Calculated properties

r²SCAN gives Hg₂Zn₄Se₄TeS (space group #8) (remark: doubtful: the gap is so narrow that the bands may be inverted) a hole conductivity effective mass (directional harmonic mean) of 0.141 mₑ. r²SCAN predicts that CdZn₂BeTe₄ (space group #111) has a hole conductivity effective mass (directional harmonic mean) of 0.269 mₑ. HSE03 gives Ag₃Ti (space group #194) (+1% biaxial strain in the (0001) plane) (remark: doubtful) a volume per atom of 18.0 Å³ per atom. HSE06 predicts that SnVZr (space group #129) (remark: without LO-TO splitting) has a top zone-centre optical mode of 302 cm-1. GGA-PBEsol gives Ga₃Rh₃WV₂Ti₃ (space group #44) a magnetic moment per atom of 0.59 Bohr magnetons per atom. TASK gives SrHfO3 (space group Cmcm) (+2% biaxial strain in the (001) plane) a calculated minimum direct band gap of 5.393 eV. Experiment gives SrHfO3 (Pnma) a band gap of 6.1 eV (film, spectroscopic ellipsometry). rigid-ion Morse (force field) gives ZnSr₂O₃ (space group #71) a K_0 of 86 GPa. PET-OMAD-S (machine-learned potential) gives ZrGeO4 (space group I41/a) (-1.6% biaxial strain in the (100) plane) a lowest q = 0 optical phonon frequency ν_opt (minus sign if imaginary) of 160.4 cm-1.